Calculated properties

We ran DFT (PBEsol) on orthorhombic PtO₂F [C222₁] and found that its bulk modulus is 19 GPa. We ran r²SCAN+D3(BJ) on triclinic BiSbS₄ [P1] (P1 order with 60% unlike pairs) and found that its calculated band gap is 1.30 eV. We ran hybrid DFT (HSE06) on rhombohedral CdZn₃Se₂Te₂ [R3m] and found that its calculated smallest direct gap is 1.465 eV. When tetragonal HfNi₂Zn [P4/mmm] is calculated with hybrid DFT (HSE06), the calculated band gap is 0.00 eV. Experimentally, unstrained NpOSe (P4/nmm) has a volume of 17.31 Å³/atom (100 K, diffraction). We ran DFT (PBEsol) on NpOSe [P4/nmm] (+1.6% uniaxial strain along [100]) and found that its volume is 16.8 Å³ per atom. When rhombohedral ZrTi₂NbN₄ [R3m] is calculated with DFT (PBEsol), the volume is 10.2 Å³ per atom. We ran DFT (LDA) on orthorhombic Ag₄Cl₂IBr [Aem2] (remark: doubtful: it includes the strain energy of another functional's geometry) and found that its formation energy is -0.41 eV per atom. When orthorhombic RaAg₂SiS₄ [I222] (+3.6% shear strain between [010] and [001]) is calculated with PET-MAD-S 1.6+D3(BJ) (machine-learned potential) (remark: doubtful), the energy relative to the unstrained cell is 1.189 meV/atom and the shear stress is 0.551 GPa. When tetragonal LiHg₂InSe₂S₂ [P-4] is calculated with mBEEF, the mean electron effective mass is 0.16 electron masses. We ran GFN1-xTB (tight binding) on spinel MgTi₂O₄ (-1.2% uniaxial strain along [111]) and found that its volume is 9.2 Å³ per atom. When rhombohedral MnIr₂In₄ [R-3m] is calculated with DFT (r2SCAN) (remark: not the ground state), the transverse speed of sound in a polycrystal is 1.787 km/s and the elastic Debye temperature is 225.4 K. We ran DFT (r2SCAN) on hexagonal Fe₃As [P6₃/mmc] and found that its formation energy is -0.03 eV per atom. We ran TPSS on tetragonal SrCaNi₈Sn₄ [I422] (+2.4% biaxial strain in the (110) plane, other dimensions held) and found that its density of states within about 0.4 eV of the Fermi level is 0.794 states/eV per atom. When Na2Mn3Cl8 [R-3m] (spins 120° order) is calculated with AM05, the largest spin moment on one atom is 4.466 μB and the energy relative to the parallel start is -12.12 meV per Mn atom. We ran hybrid DFT (HSE06) on CdZn7O8 [P3m1] (remark: doubtful: it includes the strain energy of another functional's geometry) and found that its formation energy is -1.48 eV per atom. We ran r²SCAN+rVV10 on tetragonal RbPb₂F₅ [I4/mmm] and found that its hole mass (harmonic mean over directions) is 1.172 m_e, its shear modulus (Hill average) is 20.81 GPa, its Young's modulus (Hill average) is 52.81 GPa, its elastic constant C11 is 108.4 GPa and its elastic constant C12 is 38.76 GPa. We ran hybrid DFT (HSE06) on tetragonal FeNiCu₂ [I-4m2] and found that its calculated band gap is 0.00 eV. When tetragonal ZrAgGe [I4/mmm] is calculated with SCAN, the density of states within about 0.2 eV of the Fermi level is 0.265 states/eV per atom. When tetragonal Ru₂NiSnSi₂ [P4/mmm] (on the lattice of Ru2NiGeSi2) is calculated with SevenNet-l3i5 (machine-learned potential) (remark: doubtful: a control may not isolate what it is meant to, or may not be quite as described), the elastic constant C44 is 62.88 GPa. When La2HfScGa4 [P4/mmm] is calculated with DFT (PBEsol), the density of states within about 0.2 eV of the Fermi level is 0.624 states/eV per atom. We ran TPSS on O3-NaScO2 [R-3m] (+6.75% shear strain between [0001] and [1-100]) and found that its median energy of the optical transitions is 8.149 eV, its energy relative to the unstrained cell is 8.951 meV/atom and its shear stress is 3.679 GPa. When trigonal Nb₂Ti₃Mo₄ [P-3m1] is calculated with DFT (r2SCAN), the volume is 16.3 Å³ per atom. We ran PET-OMat-S (machine-learned potential) on tetragonal Ni₂Al₃ [I4/mmm] (+2.4% uniaxial strain along [100]) and found that its volume is 12.8 Å³ per atom. When β-UCdO₄ (+0.8% uniaxial strain along [001]) is calculated with hybrid DFT (HSE06), the calculated smallest direct gap is 3.898 eV.